Simulation summary

Crystal & Space group & expt. & Functional & Calculated bandgap [eV] \\
\hline
BaBi2S4 & Cmcm & - & HSE06 & 1.5 \\
MnS2 & P21/m & MnS2 (Pa-3): band gap 2.0 eV (approximate value quoted from Zhou et al.) & HSE06 & 0.7 \\
Li5NIBr & Imm2 & - & HSE06 & 3.4 \\
NiP2O6 & C2/c & - & HSE06 & 6.0 \\
PuV4N4 & I4/m & - & HSE06 & 0.0 \\
CsBe2UCl8 & R-3 & - & HSE06 & 3.5 \\
C7H14N4O5S & P1 & - & r2SCAN+rVV10 & 4.0 \\
PdSn5 & I4/mcm & - & r2SCAN & 0.0 \\